First-principles data

compound	space group	theory	static dielectric constant	lab value
Mg<sub>2</sub>CdZn<sub>2</sub>S<sub>5</sub>	I-4m2, no. 119	DFT (r2SCAN)	7.7	-
wurtz-stannite Ag<sub>2</sub>CdGeS<sub>4</sub>	-	DFT (r2SCAN)	9.3	-
Ca2ScOsO6	P21/c	r2SCAN and HSE06	20.8	-
Ca<sub>2</sub>NI	P6<sub>3</sub>/mmc, no. 194	DFT (r2SCAN)	13.6	-
ordered Hf<sub>0.75</sub>Ti<sub>0.25</sub>S<sub>2</sub>	R-3m, no. 166	r2SCAN and r2SCAN+rVV10	51.9	-
AgCu2F6	P21/c	r2SCAN and HSE06	5.7	-
CaV<sub>3</sub>O<sub>8</sub>	C2/m, no. 12	PBEsol+U	19.0	-
V<sub>4</sub>O<sub>9</sub>	C2/m, no. 12	r2SCAN+U and PBEsol+U	9.4	-
CuInHfS3	Cmcm	DFT (r2SCAN)	61.9	-
Bi<sub>2</sub>CuScS<sub>5</sub>	Cmc2<sub>1</sub>, no. 36	DFT (r2SCAN)	23.3	-
Ca2NbVO6	P21/c	r2SCAN+U and HSE06	26.7	-
Dy2ZnS4	Pnma	DFT (r2SCAN)	13.6	-
LiLa<sub>2</sub>VO<sub>6</sub>	P-1, no. 2	DFT (r2SCAN)	14.6	-
Sr5Ca3Te8	R-3m	r2SCAN and r2SCAN+rVV10	10.7	-
KAgF4	I4/mcm	DFT (r2SCAN)	4.6	-
NiGaO3	P-1	r2SCAN+U and HSE06	12.9	-
Sr3Ni2O6	R-3c	r2SCAN+U and HSE06	12.6	-
ZnSnVF6	P-31c	r2SCAN+U and HSE06	18.1	-
BaI2·2H2O	C2/c	DFT (r2SCAN)	9.4	-
SrMo3O6(PO4)2	P21/m	r2SCAN+U and HSE06	10.7	-
CuCoP2O7	P1	r2SCAN+U and HSE06	10.4	-
MnHfO<sub>4</sub>	P2/c, no. 13	r2SCAN+U and HSE06	25.0	-
tetragonal double perovskite Ba<sub>2</sub>HoTaO<sub>6</sub>	-	DFT (r2SCAN)	36.3	Ba(Ho0.5Ta0.5)O3 (alloy, Fm-3m): static permittivity = 39.6 (ceramic, microwave frequency)
MgS	R3m	DFT (r2SCAN)	6.3	MgS (rock salt, Fm-3m): static permittivity = 11
Ba<sub>3</sub>B<sub>6</sub>O<sub>11</sub>F<sub>2</sub>	P2<sub>1</sub>, no. 4	DFT (r2SCAN)	8.7	-
Ba<sub>3</sub>Te<sub>2</sub>Se	P-3m1, no. 164	r2SCAN and r2SCAN+rVV10	11.5	-
Cu3Nb2O8	P-1	r2SCAN and HSE06	14.8	static permittivity = 15.1 (polycrystal, 95% dense, Hakki-Coleman microwave resonator)
MgCdGe<sub>2</sub>As<sub>4</sub>	I-4, no. 82	r2SCAN and r2SCAN+rVV10	13.8	-
K<sub>2</sub>PtH<sub>6</sub>	Fm-3m, no. 225	DFT (r2SCAN)	5.2	-
BaFe<sub>2</sub>O<sub>4</sub>	Cmc2<sub>1</sub>, no. 36	r2SCAN+U and HSE06	11.1	-
Ca<sub>3</sub>InP<sub>3</sub>	Pnma, no. 62	DFT (r2SCAN)	17.9	-
C5H9DyN2O8	C2221	r2SCAN and r2SCAN+rVV10	6.0	-